Simulation summary

[HSEsol] ZrSiO4 (zirconium silicate) [C2, No. 5]: calculated band gap = 6.5 eV [expt.: ZrSiO4 (I41/amd): band gap 7.1 eV (estimate from synchrotron-excited luminescence spectra)]